When Se substituting for N (site 6 of 8) in GeSi2N4 (Pm) (1 in 16) is calculated with DFT (PBEsol), the calculated maximum gap around the Fermi energy is 1.563 eV and the calculated gap between the highest occupied and lowest unoccupied levels is 0.207 eV.
We ran HSE06@PBE on α-PbO2-type GeO₂ (100) (4.3 Å film) and found that its conduction band minimum below the vacuum level is 5.5 eV.
We ran LDA (VWN) on the (111) surface of Co (Fm-3m) (4.0 Å film) (remark: doubtful: it includes the strain energy of another functional's geometry) and found that its surface energy is 2.6 J m⁻². In experiments on Co (Fm-3m), the mean surface energy is 1.95 J/m² (solid-vapour, near melting point).
We ran DFT (PBEsol) on FeB-type YNi (010) (8.1 Å film) and found that its mean nearest-neighbour distance is 2.541 Å, its film thickness t from the outermost nuclear positions is 5.985 Å and its closest atom–atom distance is 2.342 Å.
When HfSiC₂ (112̄0) (P3m1) (6.7 Å film) is calculated with r2SCAN meta-GGA, the mean nearest-neighbour distance is 1.900 Å, the film thickness t from the outermost nuclear positions is 5.330 Å and the closest atom–atom distance is 1.784 Å.
We ran r2SCAN+D4 on a neutral aluminum-on-indium antisite (AlIn) in In₂GaAlO₆ (P6̄m2) (40-atom cell, from the pure elements) (remark: doubtful: it includes the strain energy of another functional's geometry) and found that its E_f is -2.8 eV.
When Rb₂PtC₂ (P3̄m1) is calculated with HSE06@PBE, the calculated minimum direct energy gap is 1.879 eV.
We ran DFT-LDA on Ti substituting for Zr (11-fold site) in omega-Zr (P6/mmm) (11.1% Ti) and found that its near-Fermi-level density of states (DOS, window half-width ≈ 0.4 eV) is 1.081 states/eV per atom.
We ran DFT (PBE) on BaSnHf₂O₆ (P4/mmm) and found that its cell volume per atom is 14 Å³/atom.
When WMo₂ (001) (Fmmm) (20.0 Å film) is calculated with DFT (PBEsol), the mean nearest-neighbour distance is 2.681 Å, the film thickness t from the outermost nuclear positions is 17.58 Å and the closest atom–atom distance is 2.644 Å.
We ran DFT-LDA on PtPdSi₂ (010) (Pmn2₁) (11.1 Å film) and found that its WF is 5.1 eV.
When ordered Ga₀.₅Al₀.₅N (112̄0) (P3m1) (7.9 Å film) is calculated with r2SCAN meta-GGA, the calculated minimum direct energy gap is 2.661 eV.
When Pd2GeSi (Pmn21) is calculated with SevenNet-0 (machine-learned potential), the cell volume per atom is 16 Å³/atom.
We ran DFT-LDA on Ti₂VFe₃ (P3̄m1) (remark: doubtful: it includes the strain energy of another functional's geometry) and found that its formation enthalpy is -0.4 eV atom⁻¹.
We ran HSE06@PBE on wurtzite ZnO (101̄0) (11.4 Å film) and found that its conduction band minimum below the vacuum level is 4.8 eV. In the lab, it shows an electron affinity of 4.6 eV ((10-10) face).
We ran r2SCAN meta-GGA on the (11-20) surface of GaAl4P5 (R3m) (5.8 Å film) (remark: doubtful: it includes the strain energy of another functional's geometry) and found that its surface energy is 1.1 J m⁻².
When ZrPtGe₂ (100) (Pmn2₁) (8.2 Å film) is calculated with PW91, the WF is 4.0 eV.
We ran DFT (PBE) on Al3In5N4P4 (Cm) and found that its near-Fermi-level density of states (DOS, window half-width ≈ 0.4 eV) is 0.087 states/eV per atom.
We ran DFT (PBEsol) on oxygen at the nitrogen position (ON) in hexagonal WN (P6̄m2) (1 in 18) and found that its cell parameter a is 2.847 Å, its unit cell dimension c is 2.912 Å, its average distance from the impurity site to the 6 nearest atoms is 2.307 Å and its per-atom volume change ΔV/V0 is 1.147 %.
We ran r2SCAN meta-GGA on a sheet of HfSnSe2Te2 (P2/m) (2 layers) and found that its WF is 5.7 eV.
When ordered Mg₀.₈Zn₀.₂O (100) (C2/m) (17.2 Å film) is calculated with DFT-LDA (remark: doubtful: it includes the strain energy of another functional's geometry), the surface energy is 3.4 J m⁻².
When SiCO₄ (010) (Cc) (11.7 Å film) is calculated with DFT (PBE), the surface energy is 0.5 J m⁻².
We ran DFT (PBE) on TiVO₄ (010) (Pmn2₁) (11.1 Å film) and found that its mean nearest-neighbour distance is 1.852 Å, its film thickness t from the outermost nuclear positions is 9.895 Å and its closest atom–atom distance is 1.657 Å.
When the (010) surface of PdNiGe2 (P21/m) (7.1 Å film) is calculated with DFT (PBE), the mean nearest-neighbour distance is 2.384 Å, the film thickness t from the outermost nuclear positions is 5.327 Å and the closest atom–atom distance is 2.314 Å.
We ran HSE06 hybrid DFT on a neutral vacant silicon site (VSi) in ordered Sn₀.₅Si₀.₅S₂ (P4̄m2) (24-atom cell) (remark: doubtful: the moment doesn't fit the electron count, so bands are partly filled on this k-mesh) and found that its calculated maximum gap around the Fermi energy is 0.576 eV, its calculated gap between the highest occupied and lowest unoccupied levels is 0.000 eV, its total magnetic moment per cell is 3.5 Bohr magnetons and its maximum site-projected spin moment is 0.443 Bohr magnetons.
We ran PET-MAD-S 1.6 (machine-learned potential) on a neutral vacant sulfur site (VS) (site 1 of 5) in ordered Cd₀.₄Zn₀.₆S (Cm) (30-atom cell, from the pure elements) and found that its E_f is 2.5 eV.
We ran PET-OMAD-S (machine-learned potential) on TiRuSi (001) (Pnma) (10.9 Å film) and found that its surface energy is 2.4 J m⁻².
When a (100) thin film of RbGaF₄ (about 7 Å thick (on the ordered crystal's own axes)) is calculated with DFT-LDA, the calculated minimum direct energy gap is 5.411 eV.
We ran CHGNet 0.3.0 (machine-learned potential) on BaPtSi (001) (P2₁3) (6.6 Å film) and found that its surface energy is 0.5 J m⁻².
We ran PET-MAD-S 1.6 (machine-learned potential) on LiAgCl₂ (R3̄m) and found that its formation enthalpy is -1.4 eV atom⁻¹.
When CaCoNiAs₂ (I4̄m2) is calculated with DFT (PBEsol), the near-Fermi-level density of states (DOS, window half-width ≈ 0.2 eV) is 0.779 states/eV per atom, the spin polarisation of the electronic states near the Fermi level is -31.95 % and the maximum site-projected spin moment is 0.621 Bohr magnetons.
When Ni₂ZnGa (110) (P4/mmm) (6.1 Å film) is calculated with DFT (PBE), the near-Fermi-level density of states (DOS, window half-width ≈ 0.2 eV) is 0.513 states/eV per atom.